First-principles data

formula  space group  system  functional  remark  work function φ [eV]  expt.
NbSnS4  #10  2D form, 1 layer thick  PBE+D3(BJ)  -  5.67  -
B31 nickel monosilicide  -  (001)-oriented surface, thickness t = 11.3 Å  DFT (LDA)  -  4.72  NiSi (Pnma): work function 4.82 eV
Ni2In3  #164  (10-10)-oriented surface, thickness t = 3.8 Å  DFT-PBEsol  -  4.30  -
rock-salt ZrC  Fm-3m  (001) surface, 7.0 Å film  DFT (LDA)  -  4.26  ZrC (Fm-3m): work function 3.8 eV
CuP2  P21/c  (001) surface, 6.8 Å film  DFT-PBEsol  -  5.26  -
LiPt  #187  (11-20)-oriented surface, thickness t = 8.3 Å  DFT-PBE  -  3.83  -
RuNiSi2  #31  (100)-oriented surface, thickness t = 4.5 Å  DFT-r2SCAN  -  4.68  -
PtS  P42/mmc  (101) surface, 6.0 Å film  WC  -  5.68  -
NiAs-type platinum monobismuthide  #194  (10-10)-oriented surface, thickness t = 11.3 Å  DFT-PBEsol  -  4.19  -
Nb2CN  Pmmn  (001) surface, 12.5 Å film  DFT-PBEsol  -  3.48  -
Pd2Ga  #62  (001)-oriented surface, thickness t = 15.6 Å  DFT-PBEsol  -  4.61  -
TiTaAl4  #38  (010)-oriented surface, thickness t = 3.9 Å  r2SCAN+SOC  -  4.18  -
Ru2P (diruthenium phosphide)  #225  (111)-oriented surface, thickness t = 12.7 Å  r2SCAN+rVV10  -  4.83  -
FeB  -  (001) film, about 7 Å thick, with Al for the outermost B  DFT-PBE  -  4.04  -
AgP2BiSe6  -  neutral Bi-on-Se antisite defect (BiSe) (3-fold site) in a sheet, 30-atom supercell  DFT-r2SCAN  doubtful  5.35  -
Cu2GaAl2  #156  (11-20)-oriented surface, thickness t = 8.2 Å  DFT-PBEsol  -  4.52  -
ullmannite-type PdSbTe  -  (001)-oriented surface, thickness t = 13.3 Å  DFT-r2SCAN  -  4.70  -
HfTaNbC3  #44  (010)-oriented surface, thickness t = 4.5 Å  DFT-PBEsol  -  3.30  -
MoReS2Se2  Cm  sheet, 2 layers  optB88-vdW  doubtful  4.66  -
CsCl-type LiHg  Pm-3m  (110) surface, 11.5 Å film  DFT-r2SCAN  -  3.69  -
NbMoN2  #156  (11-20)-oriented surface, thickness t = 5.8 Å  DFT-r2SCAN  -  3.82  -
beta-tin  -  (101)-oriented surface, thickness t = 11.3 Å  DFT (LDA)  -  4.29  Sn (I41/amd): work function 4.43 eV (contact potential difference)
HfZr2TiN2  #38  (010)-oriented surface, thickness t = 3.8 Å  optB88-vdW  -  3.05  -
half-Heusler zirconium nickel tin  #216  (110)-oriented surface, thickness t = 10.7 Å  DFT-PBE  -  4.01  -
WNi  P4/mmm  (110) surface, 9.4 Å film  DFT-PBE  -  4.39  -
FeNiB2  #11  (010)-oriented surface, thickness t = 6.0 Å  DFT-PBEsol  -  5.34  -
CuAl5  -  (001) film, about 13 Å thick ({111} on the underlying cubic axes), with Pt for the outermost Al  DFT-r2SCAN  -  4.70  -
loellingite iron diarsenide  -  (010)-oriented surface, thickness t = 17.6 Å  DFT-PBEsol  doubtful  5.04  -
TiMo2  P21/m  (010) surface, 8.8 Å film  DFT-PBE  -  4.08  -
YCI  -  2D form  DFT-PBE  -  4.39  -
MoRuN2  #194  (11-20)-oriented surface, thickness t = 4.3 Å  DFT-PBE  -  4.33  -
graphite (carbon)  #194  2D form, number of layers: 3  DFT (LDA)  -  4.51  C (P63/mmc): work function 4.8 eV (film, 7 layers, Kelvin probe force microscopy in ultra-high vacuum)